Computed values

Task: estimate the r2SCAN+rVV10 result for a V_Co^{0} center in CoC2N2S2 (space group C2/m) (28-atom cell).
Answer: total magnetic moment per cell 1 μB and max. atomic spin moment ms 0.565 μB

Task: estimate the GGA-PBEsol result for HfZrSi2O8 (space group I-4m2).
Answer: calculated band gap 4.8 eV

Q: What does r2SCAN+rVV10 give for a neutral Si-on-Ta antisite (site 2 of 2) in Ta3NbSi4C8 (space group I-4m2) (32-atom cell, from the pure elements) (remark: doubtful: it includes the strain energy of another functional's geometry)?
A: The defect formation enthalpy ΔHf is -0.9 eV.

Task: estimate the GGA-PBEsol result for a (110)-oriented bismuth orthotantalate surface (space group I41/amd) (5.3 Å film).
Answer: ionisation energy 7.5 eV

Q: What does optB88-vdW give for a V_Ge^{0} center (site 2 of 3) in Ge3Bi2Te6 (space group Cm) (33-atom cell, from the pure elements)?
A: The defect formation enthalpy ΔHf is 0.9 eV.

Q: What does GGA-PBEsol give for a (11-20)-oriented MnCo surface (space group P-6m2) (4.9 Å film) (remark: doubtful)?
A: The mean density of states in a window of roughly ±0.2 eV centred on EF is 1.968 states/eV per atom.

Q: What does GGA-PBE give for a V_N^{0} center (site 6 of 8) in Sn3GeSi2N8 (space group Pm) (28-atom cell) (remark: doubtful)?
A: The total magnetic moment per cell is 0.058 μB and the max. atomic spin moment ms is 0.014 μB.

Task: estimate the GGA-PBE result for Hf5ZrN6 (space group P-6m2).
Answer: mean density of states in a window of roughly ±0.4 eV centred on EF 0.249 states/eV per atom

Q: What does GGA-PBE give for 3R-AgRhO2 (remark: doubtful)?
A: The ΔHf is -0.6 eV per atom.

Task: estimate the GGA-PBE result for the (100) surface of TaTe4 (space group P4/mcc) (19.8 Å film).
Answer: ⟨dNN⟩ 2.897 angstrom, separation of the film's two opposite outermost atomic planes 17.48 angstrom and minimum nearest-neighbour distance 2.866 angstrom

Task: estimate the rev-vdW-DF2 result for Tl4InNbS6 (space group Cm).
Answer: ΔHf -0.6 eV per atom

Q: What does GGA-PBEsol give for an Al_Cr center in copper chromium disulfide (space group R3m) (1 in 7) (remark: doubtful)?
A: The calculated maximum gap around the Fermi energy is 0.319 eV and the calculated E_LUMO − E_HOMO is 0.319 eV.
In experiments on CuCrS2 (R3m), the band gap is 0.83 eV (nanostructure, UV-vis-NIR absorption).

Q: What does GGA-PBE give for a (110)-oriented fluorite cadmium(II) fluoride surface (space group Fm-3m) (3.9 Å film)?
A: The electron affinity (EA) is 4.7 eV.
When CdF2 (fluorite, Fm-3m) is measured, the electron affinity is 4 eV (single crystal, photoemission yield).

Task: estimate the r2SCAN+D3(BJ) result for a neutral Mo vacancy (site 3 of 4) in Mo4SSe7 (space group P3m1) (36-atom cell, from the pure elements).
Answer: defect formation enthalpy ΔHf 5.7 eV

Q: What does GGA-PBEsol give for zirconium mononitride (space group P63/mmc) (remark: doubtful)?
A: The ⟨vF⟩ is 4.744 10⁵ m/s.

Q: What does GGA-PBE give for a (100)-oriented β-gallia surface (space group C2/m) (11.9 Å film)?
A: The electron affinity (EA) is 4.7 eV.
Measurements on it find an electron affinity of 4 eV (single crystal, (100) face, photoemission spectroscopy).